Formula; Symmetry; Functional; Volume per atom [Å3/atom]; experiment
aluminum antimonide (AlSb); Cmcm; DFT (PBEsol); 22.9; AlSb (F-43m): volume 28.86 Å³/atom (diffraction)